formula & symmetry & functional & result & experiment \\
\hline
Hf$_3$GeO$_8$ & P-43m & DFT (r2SCAN) & shear modulus 99 GPa; Young's modulus 263 GPa & - \\
Ga$_2$SrTe$_4$ & Cccm & r2SCAN+rVV10 & net magnetic moment 0.00 μB/atom & - \\
Sn$_2$CaO$_3$ & Pnma & DFT (r2SCAN) & lattice thermal conductivity along a at 300 K by the Boltzmann equation in r2SCAN 2.70 W/(m K); lattice thermal conductivity along b at 300 K by the Boltzmann equation in r2SCAN 7.51 W/(m K); lattice thermal conductivity along c at 300 K by the Boltzmann equation in r2SCAN 2.88 W/(m K); free path beyond which half of the heat is carried at 300 K by the Boltzmann equation in r2SCAN 31.2 nm; mean lattice thermal conductivity with one isotope of each element at 300 K by the Boltzmann equation in r2SCAN 4.43 W/(m K); share of the heat-carrying phonons' scattering that is by four-phonon collisions at 300 K by the Boltzmann equation in r2SCAN 5.6 % & - \\
Zr$_2$HfN & Cmc2$_1$ & DFT (r2SCAN) & volume 17.9 Å³/atom & - \\
C40 niobium disilicide & - & r2SCAN, from the optical spectrum & plasma energy of the free electrons 3.44 eV & plasma energy 2.3 eV (Drude fit to optical constants) \\
potassium scandium molybdate & P-3m1 & hybrid DFT (HSE06) & calculated least direct gap 5.19 eV; calculated band gap with spin-orbit coupling 5.17 eV & - \\
Y$_2$Se$_2$S & Immm & hybrid DFT (HSE06) & calculated band gap 1.91 eV & - \\
Ge2SeS & P21/m & hybrid DFT (HSE06) & calculated band gap 1.54 eV & Ge2SeS (alloy, Pnma): band gap 1.28 eV (optical absorption) \\